formula  symmetry  system  method  remark  result  experimental value
KInF₃  R3  -  WC  -  cell volume per atom 19 Å3/atom  -
SrAuSi₂  Cmcm  -  DFT-LDA  doubtful: it includes the strain energy of another functional's geometry  formation energy -0.5 eV atom⁻¹  -
anticotunnite Li₂O  -  pressure: 8 GPa  MVS  -  calculated smallest direct gap 8.139 eV  -
Ti₂CoAl₃  P6₃/mmc  -  EAM (force field)  doubtful: it relaxed to a cell whose proportions differ from the given one's by over 8%  B0 93 GPa  -
L12 TaRh3  Pm-3m  -  GGA-PBEsol  -  elastic stiffness constant C44 210.3 GPa; polycrystalline Poisson's ratio ν (Hill average) 0.258; polycrystalline longitudinal sound velocity 6.039 km/s; polycrystalline transverse sound velocity 3.448 km/s; θD^el 470.9 K  -
Sb₂STe₂  Cm  pressure: 3 GPa  r²SCAN+D3(BJ)  -  cell volume per atom 27 Å3/atom  -
Pt₅Ti₂Al₇  Cmmm  -  GGA-PBEsol  -  cell volume per atom 15 Å3/atom  -
BaBi2Ga2O7  R32  on the lattice of BaBi2Al2O7  r²SCAN  -  CBM effective mass 0.85 m_e  -
La₂Pt₃ZnSn₄  P-4m2  -  GGA-PBEsol  -  near-Fermi-level density of states (DOS, window half-width ≈ 0.2 eV) 0.393 states/eV per atom  -
CrAs₂  Pnnm  -  r²SCAN  not the ground state  largest local spin magnetic moment μ_spin 3.076 μB; relative energy vs. the C2/m polymorph -211.6 meV atom⁻¹  -
TaS₂  R-3m  pressure: 2 GPa  vdW-DF-cx  -  near-Fermi-level density of states (DOS, window half-width ≈ 0.2 eV) 0.479 states/eV per atom; Fermi velocity averaged over the Fermi surface 5.450 10⁵ m/s  -
Tl₅HF₄  C2/m  -  r²SCAN  doubtful  CBM effective mass 0.46 m_e  -
Kr  Fm-3m  -  TASK  -  CBM effective mass 0.53 m_e  Kr (solid, Fm-3m): electron mass 0.5 m_e (from Wannier series of methyl iodide impurity, impurity absorption spectra)
Ru2CoNi2Al3  R3m  +1% uniaxial strain along [1-100]  r²SCAN  -  near-Fermi-level density of states (DOS, window half-width ≈ 0.2 eV) 0.559 states/eV per atom; spin polarisation near the Fermi level -54.81 %; largest local spin magnetic moment μ_spin 2.182 μB; strain energy 0.958 meV atom⁻¹; tension-positive uniaxial stress 2.460 GPa  -
ordered PbS₀.₂₅Te₀.₇₅  R3m  -  MACE-MPA-0 (machine-learned potential)  -  B0 26 GPa  -
Sc₂Ni₃MnGe₄  P-4m2  at the lattice parameters of Y₂Ni₃MnGe₄  MS-PBEl  doubtful  magnetic moment 0.3 μB per atom  -
A15 Ti₃Ir  -  -  GGA-PBEsol  -  cell volume per atom 15 Å3/atom  volume 15.71 Å³/atom (diffraction)
Rb₂MnFeC₆N₆  Fm-3m  +0.5% axial strain in the [111] direction  HSE  -  largest local spin magnetic moment μ_spin 0.868 μB  -
CsBrI₆  C2/m  -  GGA-PBEsol  -  cell volume per atom 46 Å3/atom  -
Zr₂MnNi₂  Immm  -  r²SCAN  -  calculated band gap 0.0 eV  -
LiSc₂OsO₆  P2₁/c  biaxially strained by +1.5% in the (001) plane, cell otherwise fixed  HSE  -  calculated band gap 2.0 eV  -
InGa₃Al₃Sb₇  R3m  -  r²SCAN  -  lattice constant a 4.397 angstrom; length of lattice vector c 75.36 angstrom; mass density 4.963 g/cm3; average distance from each atom to its closest neighbor 2.675 angstrom  -
Co₄Ni  Immm  (100) in-plane biaxial strain of -1%  GGA-PBEsol  doubtful  strain energy 3.179 meV atom⁻¹  -
Al₂SeSCl₂  Pm  -2.4% axial strain in the [010] direction  G0W0+BSE  -  median energy of optical transitions 8.602 eV  -
BaCa3O12  C2  -  GGA-PBEsol  -  formation energy -1.5 eV atom⁻¹  -
Zr₂Ta₅  I4/mmm  -  MACE-MPA-0 (machine-learned potential)  -  formation energy 0.0 eV atom⁻¹  -
Ba₂NiF₆  P-3m1  -  PBEsol+U  -  largest local spin magnetic moment μ_spin 1.764 μB  Ba2NiF6 (tetragonal, I4/mmm): ordered moment 1.9 μB (for Ni, 4.2 K)
PdAgCuO₄  Imma  (001) in-plane biaxial strain of -1%  r²SCAN  -  cell volume per atom 12 Å3/atom  -
Sn₂CdO₂I₂  C2/m  -  rVV10  -  B0 30 GPa  -
ordered BiSbS₀.₅Te₂.₅  R3m  +2% axial strain in the [11-20] direction  rev-vdW-DF2  -  calculated band gap 0.2 eV  -
La₄N₂O₃  C2/m  -  HSE  -  calculated band gap 2.7 eV  -
TaCrW2C3  R3m  on the lattice of TaNbW2C3  BLYP  -  near-Fermi-level density of states (DOS, window half-width ≈ 0.2 eV) 0.676 states/eV per atom  -